DFT results

At the r2SCAN level, MgZnO$_2$ (space group P4/nmm, no. 129) (at 1.5 GPa) shows a volume of 9.4 Å³/atom.
When PbS (Fm-3m) is measured, the volume is 26.06 Å³/atom (250 K, diffraction). According to r2SCAN0, galena (PbS) (space group Fm-3m, no. 225) has a volume of 26.4 Å³/atom.